breithauptite (NiSb) (space group P63/mmc)
functional: PET-OMAD-S (machine-learned potential)
remark: without LO-TO splitting
top zone-centre optical mode: 257 cm-1

rhombohedral Al₄C₃, biaxial ε_∥ = -0.5%, (0001) plane
functional: GGA-PBEsol
bulk elastic modulus: 171 GPa
experiment: unstrained Al4C3 (R-3m): bulk modulus = 233 GPa

YCd (space group #221)
functional: DFT-LDA
atomic volume: 24.0 Å^3/atom
experiment: volume = 25.72 Å³/atom (diffraction)

Rb4ClF3 (space group Pm-3m)
functional: PBEsol+D3
bulk elastic modulus: 26 GPa